DFT results

[LDA (VWN)] GdRu2 (Fd-3m) (remark: not the ground state): net magnetic moment = 0.00 μB per atom [expt.: GdRu2 (MgZn2 type, P63/mmc): saturation moment per atom = 2.1 μB (0 K)]
[hybrid DFT (HSE06)] SnGe3Si6 (R3m), +2.4% biaxial strain in the (0001) plane, other dimensions held: computed smallest direct gap = 0.633 eV, energy relative to the unstrained cell = 15.78 meV/atom, mean in-plane stress, positive in tension = 4.491 GPa
[HSEsol+SOC] BaCaGa (P4/nmm, tetragonal): computed band gap = 0.00 eV
[TM] Ti₃MoRu₂ (P4/mmm, tetragonal): density of states within about 0.2 eV of the Fermi level = 0.663 states/eV per atom
[DFT (PBEsol)] zircon-type dysprosium vanadate: volume = 13.2 Å³ per atom [expt.: volume = 13.34 Å³/atom (diffraction)]
[hybrid DFT (HSE06)] Pb2SnSTe2 (P3m1): computed band gap = 0.79 eV
[optB86b-vdW] PtPd₆Cu (Fm-3m, cubic): density of states within about 0.2 eV of the Fermi level = 1.513 states/eV per atom
[hybrid DFT (HSE06)] purple plague (AuAl2) (Fm-3m): computed band gap = 0.00 eV [expt.: band gap = 0 eV (a metal, no gap)]
[r2SCAN-L] WPd₂ (Immm, orthorhombic), +2% (001) biaxial strain: computed band gap = 0.00 eV
[DFT (r2SCAN)] CaCu₂SiO₄ (I-42m, tetragonal): mean electron effective mass = 0.41 electron masses
[PBEsol+D3(BJ)+U] SrZnO2 (R-3m), at 3 GPa: lowest optical phonon at the zone centre (negative if imaginary) = 112.8 cm⁻¹
[DFT (PBEsol)] SrLaAgSn (F-43m, cubic): lowest optical phonon at the zone centre (negative if imaginary) = 58.45 cm⁻¹, electron-phonon coupling constant λ = 0.225, electrons' mean free path at 300 K = 17.66 nm
[DFT (r2SCAN)] ZnGa2SnN4 (I-42m) (remark: doubtful): static dielectric constant = 11.2
[optB88-vdW] LaAuZn2Ge (Imm2) (remark: doubtful: it includes the strain energy of another functional's geometry): formation energy = -0.55 eV per atom
[TASK] Na₃LiSr₂O₄ (Cm, monoclinic), +1% (100) biaxial strain: computed band gap = 5.34 eV
[DFT (r2SCAN)] CoPdAg₂In (P3m1, trigonal), +0.8% (0001) biaxial strain: net magnetic moment = 0.42 μB per atom